Calculated properties

| Crystal | Space group | System | Theory | Result | measured |
|---|---|---|---|---|---|
| tetragonal ZnAs₂ | #98 | neutral zinc-on-arsenic antisite defect, calculated in a cell of 24 atoms | HSE06 | calculated largest E_g near the Fermi energy 0.793 eV; calculated gap between the highest occupied and lowest unoccupied levels 0.000 eV | undoped ZnAs2 (P21/c): band gap 0.92 eV |
| monoclinic CrScNa₂O₄ | #10 | neutral vacant oxygen site (3-fold site), calculated in a cell of 32 atoms | r2SCAN | calculated largest E_g near the Fermi energy 1.145 eV; calculated gap between the highest occupied and lowest unoccupied levels 1.145 eV | - |
| Tl2ZnI4 | P21 | neutral Tl vacancy (site 1 of 2), 28-atom cell | HSE06 | calculated largest E_g near the Fermi energy 3.744 eV; calculated gap between the highest occupied and lowest unoccupied levels 0.000 eV | - |
| wurtzite-stannite CdCu₂SiS₄ | - | copper-site hafnium, substituted fraction x = 1/8 | HSE06 | calculated largest E_g near the Fermi energy 1.130 eV; calculated gap between the highest occupied and lowest unoccupied levels 0.778 eV; M_tot per cell 1 μ_B; largest local spin magnetic moment μ_spin 0.407 μ_B | undoped CdCu2SiS4 (Pmn21): band gap 2.52 eV (powder, UV/Vis/NIR diffuse reflectance) |